DFT results

Formula & Space group & Case & Theory & Remark & Result & lab value \\
\hline
2H-WSe2 & P63/mmc & - & vdW-DF-cx & - & total magnetic moment per atom 0.0 μB/atom & - \\
Pb$_{7}$BeSn$_{8}$Te$_{16}$ & Cm, #8 & - & HSEsol & - & average volume per atom 32 A^3/atom & - \\
berdesinskiite (TiV$_{2}$O$_{5}$) & - & - & r²SCAN+U & the magnetic order is undecided & total magnetic moment per atom 0.5 μB/atom & - \\
antimony arsenide & R3m, #160 & - & DFT-LDA & - & calculated energy band gap 0.0 eV & band gap = 0 eV (metallic, no gap) \\
PrSi & Pnma & (010) surface & r²SCAN & - & surface energy 1.0 J/m^2 & - \\
LiRuGe4 & I4/mcm & - & r²SCAN & - & total magnetic moment per atom 0.0 μB/atom & - \\
(201) Ga$_{4}$Sb$_{2}$S$_{9}$ surface & P2$_{1}$/m, #11 & - & r²SCAN+rVV10 & perhaps lowered by a distortion & surface energy 0.4 J/m^2 & - \\
(151) Mg$_{3}$Au$_{2}$Zn surface & Cmmm, #65 & - & r²SCAN & - & surface energy 0.9 J/m^2 & - \\
Y3VO6 & Ia-3 & (111) surface, on: cation & r²SCAN+U & with the H2O split & ΔE$_{ads}$(H$_{2}$O) at a metal/metalloid cation site -2.54 eV & - \\
IrCuAl$_{2}$ & P4/mmm, #123 & - & r²SCAN+rVV10 & - & ⟨γ⟩_Wulff 1.77 J/m^2; Wulff shape flatness 1.096; elongation of the crystal's equilibrium form 1; Wulff shape sphericity Ψ 0.92; formation energy of a 5-nanometer particle -0.429 eV atom⁻¹ & - \\
Sr$_{2}$CrNpO$_{6}$ & C2/m, #12 & - & r²SCAN+U & - & density 6.92 g cm⁻³ & - \\
BaCdO$_{2}$ & Pnma, #62 & - & HSE & - & calculated energy band gap 2.3 eV & - \\